Calculated properties

rVV10 predicts that monoclinic InGaSe<sub>3</sub> (space group No. 11) (remark: doubtful: the gap is so narrow that the bands may be inverted) has an electron effective mass m* of 0.10 m0.
HSE06 predicts that SrCaO2 (space group P4/mmm) has an a of 3.532 Å, a lattice parameter c of 4.990 Å, a mass per unit volume of 4.260 g/cm³, a mean NN distance of 2.495 Å and a smallest interatomic separation of 2.495 Å.
PBEsol predicts that Co5Ir7 (space group Cmmm) has a volume of 12.6 Å3/atom.
v2-sregTM gives phosphorus-site chlorine (ClP) (next to 6 Cr and 3 Nb) in trigonal NbCrP (space group No. 157) (1 in 9) a D(E) averaged from about 0.4 eV below to about 0.4 eV above E<sub>F</sub> of 0.741 states/eV per atom, a spin polarisation in the vicinity of the Fermi level of 5.05 %, a M<sub>tot</sub> per cell of 4.303 Bohr magnetons and a maximum site-projected spin moment of 1.142 Bohr magnetons.
HISS gives the monoclinic Sc<sub>4</sub>Te<sub>4</sub>Se (110) surface (space group No. 12) (11.3 Å film) (remark: doubtful: it includes the strain energy of another functional's geometry) a surface energy per unit area of 0.96 J m⁻².
PET-MAD-S 1.6 (machine-learned potential) gives monoclinic Lu<sub>4</sub>In<sub>2</sub>C<sub>3</sub>At<sub>6</sub> (space group No. 12) (remark: doubtful: it includes the strain energy of another functional's geometry) a mixing energy relative to Lu<sub>2</sub>CAt<sub>2</sub> and In<sub>2</sub>CAt<sub>2</sub> in the P-3m1 structure of -18.53 meV per atom.
HSE06 gives the (100) surface of SrMg2Sn2 (space group P4/nmm) (7.1 Å film) a calculated band-gap energy of 0.38 eV.
PBEsol predicts that a neutral hydrogen interstitial defect (H<sub>i</sub>) in trigonal RbNaPtF<sub>6</sub> (space group No. 149) (27-atom cell, from the pure elements) has a formation enthalpy of 0.17 eV.
LDA gives AlIn4GaP4As2 (space group Cm) (remark: doubtful: it includes the strain energy of another functional's geometry) a mixing energy relative to In<sub>5</sub>GaP<sub>4</sub>As<sub>2</sub> and Al<sub>5</sub>GaP<sub>4</sub>As<sub>2</sub> in the Cm structure of 14.57 meV per atom.
rev-vdW-DF2 predicts that TiMoSeTe3 (space group P3m1) has a D(E) averaged from about 0.4 eV below to about 0.4 eV above E<sub>F</sub> of 0.502 states/eV per atom.
HISS+SOC predicts that the monoclinic K<sub>3</sub>LaF<sub>6</sub> (010) surface (space group No. 12) (6.7 Å film) has an electron affinity χ of 1.26 eV.
r2SCAN+D3(BJ) predicts that orthorhombic AuGaS<sub>2</sub> (space group No. 72) has a direction-averaged hole mass m<sub>h</sub> (harmonic mean) of 0.269 m0, a G<sub>Hill</sub> of 17.91 GPa, an E<sub>VRH</sub> of 45.40 GPa and a Poisson's ratio from the Hill-averaged bulk and shear moduli of 0.268.
PBEsol gives La substituting for Sr in SrPtPd2As (space group C2/m) (1 in 6) an energy of substitution of -1.01 eV.
LDA predicts that monoclinic BaSrAu<sub>2</sub>Sn (space group No. 5) has a D(E) averaged from about 0.4 eV below to about 0.4 eV above E<sub>F</sub> of 0.413 states/eV per atom.
r2SCAN gives neutral gallium on the indium site (GaIn) (site 2 of 3) in monoclinic ScIn<sub>6</sub>GaN<sub>8</sub> (space group No. 12) (32-atom cell) (remark: doubtful: the cells may differ in a second way, such as a distortion that only some of them made, so their differences needn't come from the stated change) a largest host-atom relaxation distance of 0.307 Å.
PBEsol+DMFT gives CaNbGe (space group I4/mmm) a calculated band-gap energy of 0.00 eV.
HSE06 gives cadmium-site gallium (GaCd) in monoclinic Cs<sub>2</sub>CdI<sub>4</sub> (space group No. 11) (1 in 4) an a of 8.306 Å, a cell parameter along the b axis of 8.529 Å, a lattice parameter c of 11.06 Å, a mean dopant–neighbour distance over the 4 closest atoms of 2.796 Å and a ΔV/V (per-atom volumes) of -0.309 %.
r2SCAN+D3(BJ) gives a neutral vacant silver site (VAg) in orthorhombic K<sub>4</sub>Ag<sub>2</sub>SbBi (space group No. 38) (32-atom cell) a calculated widest band gap in the vicinity of the Fermi level of 1.104 eV and a calculated ε(lowest unoccupied) − ε(highest occupied) of 0.000 eV.
In the lab, MnPt0.5Ir0.5Sn (alloy, cubic half-Heusler, F-43m) shows a saturation moment per atom of 0.9267 μB (5 K, SQUID-VSM isothermal magnetisation). r2SCAN+rVV10 predicts that tetragonal Mn<sub>2</sub>IrPtSn<sub>2</sub> (space group No. 115) (remark: doubtful) has a net magnetic moment μ of 1.31 μB/atom.
PBEsol gives silicon-site zinc (ZnSi) (5-fold site) in orthorhombic Ba<sub>2</sub>Au<sub>4</sub>AgSi<sub>3</sub> (space group No. 21) (1 in 9) a D(E) averaged from about 0.4 eV below to about 0.4 eV above E<sub>F</sub> of 0.387 states/eV per atom.
PBEsol gives silicon-site rhodium (RhSi) in tetragonal Ta<sub>2</sub>Si (space group No. 140) (1 in 8) an energy of substitution of 0.77 eV.
SCAN+rVV10 gives the (001) surface of LaFeSi2 (space group Cmcm) (10.0 Å film) (remark: doubtful: it includes the strain energy of another functional's geometry) a surface energy per unit area of 1.55 J m⁻².
PBEsol predicts that trigonal Ag<sub>8</sub>Cu (space group No. 164) has a D(E) averaged from about 0.4 eV below to about 0.4 eV above E<sub>F</sub> of 0.262 states/eV per atom.
PBEsol predicts that TiCuB (space group Cmcm) has a volume of 10.6 Å3/atom.
r2SCAN predicts that the rhombohedral RuCo<sub>5</sub>Ni (11-20) surface (space group No. 160) (6.3 Å film) has a net magnetic moment μ of 1.53 μB/atom.
LDA predicts that a sheet of SiP (space group R3m) (2 layers) has a valence band maximum below the vacuum level of 5.83 eV.
PBEsol predicts that monoclinic In<sub>3</sub>PAsSb (space group No. 6) has a formation energy of -0.13 eV/atom.
vdW-DF3-opt2 gives CaSc4Pd5 (space group P4/mmm) (remark: doubtful: it includes the strain energy of another functional's geometry) a formation energy of -0.90 eV/atom.
r2SCAN gives a neutral vacant gallium site (VGa) in tetragonal Zr<sub>4</sub>IrGa (space group No. 124) (24-atom cell, from the pure elements) a formation enthalpy of 2.55 eV.
r2SCAN+rVV10 predicts that neutral vanadium on the gallium site in hexagonal VNiGa (space group No. 194) (36-atom cell, from the pure elements) (remark: doubtful) has a formation enthalpy of -0.68 eV.
r2SCAN predicts that neutral niobium on the titanium site (NbTi) in tetragonal Ti<sub>2</sub>NbPd (space group No. 123) (32-atom cell) has a D(E) averaged from about 0.4 eV below to about 0.4 eV above E<sub>F</sub> of 0.912 states/eV per atom.
PBEsol predicts that copper-site zinc (ZnCu) in elpasolite Rb<sub>2</sub>NaCuF<sub>6</sub> (1 in 4) has a maximum site-projected spin moment of 1.035 Bohr magnetons.